Computed values

Within r2SCAN + spin-orbit coupling, CaAg₂F₈ (C2/c, #15) is found to have a valence-band spin splitting of 0.00 meV, a valence-band spin-splitting coefficient α of 0.00 eV Å, a conduction-band spin splitting of 0.00 meV and a SOC-induced spin-splitting parameter α (conduction band) of 0.00 eV Å.
YRhAg2 (I4/mmm) was studied in r2SCAN, where its interband contribution to ε_2 at 0.5 eV equals 11, its interband contribution to ε_2 at 0.75 eV equals 19, its interband contribution to ε_2 at 1 eV equals 18, its interband contribution to ε_2 at 1.25 eV equals 17, its interband contribution to ε_2 at 1.5 eV equals 18 and its interband contribution to ε_2 at 2 eV equals 22.
Within r2SCAN, Y4CNS2 (P-3m1) is found to have a C-site V_zz of 0.56 ×10²¹ V/m², an asymmetry parameter of the electric field gradient at C of 0.00, a N-site V_zz of -0.06 ×10²¹ V/m², an asymmetry parameter of the electric field gradient at N of 0.00, a magnitude of the N quadrupole coupling constant of 0.028 MHz and a highest N NQR frequency of 0.021 MHz.
Experimentally, C16H14N4NiO6S4 (P-1) has a volume of 10.98 Å³/atom (100 K, diffraction). Within r2SCAN+rVV10, C₁₆H₁₄N₄NiO₆S₄ (P-1, #2) is found to have a volume of 11 Å³/atom.
Ca₇NbSi₂N₉ (P2₁/m, #11) was studied in r2SCAN, where its niobium 4d occupation number per atom equals 3.1, its mean energy of the filled niobium 4d states measured from the valence band edge equals -2.76 eV, its silicon 3p occupation number per atom equals 1.1, its mean energy of the filled silicon 3p states measured from the valence band edge equals -3.91 eV, its nitrogen 2p occupation number per atom equals 4.6 and its mean energy of the filled nitrogen 2p states measured from the valence band edge equals -1.97 eV.
Within r2SCAN+rVV10, GeVSe₄ (P2/m, #10) is found to have a germanium 4s occupation number per atom of 1.4, a Ge 4s-band center vs. E_F (occupied states) of -8.77 eV, a germanium 4p occupation number per atom of 2.2, a vanadium 3d occupation number per atom of 3.7, a V 3d-band center vs. E_F (occupied states) of -1.96 eV and a selenium 4p occupation number per atom of 4.4.
CdIn₄I₆ (P4/mnc, #128) was studied in r2SCAN+rVV10, where its shear modulus of elasticity equals 10.4 GPa, its E-modulus equals 26.3 GPa, its Poisson ratio equals 0.26, its volumetric mass density equals 5.66 g/cm³, its B equals 18.5 GPa and its universal elastic anisotropy index equals 0.64.
BaPd3In5 (Cmcm) was studied in r2SCAN, where its interband contribution to ε_2 at 0.5 eV equals 89, its interband contribution to ε_2 at 0.75 eV equals 63, its interband contribution to ε_2 at 1 eV equals 51, its interband contribution to ε_2 at 1.25 eV equals 26, its interband contribution to ε_2 at 1.5 eV equals 17 and its interband contribution to ε_2 at 2 eV equals 10.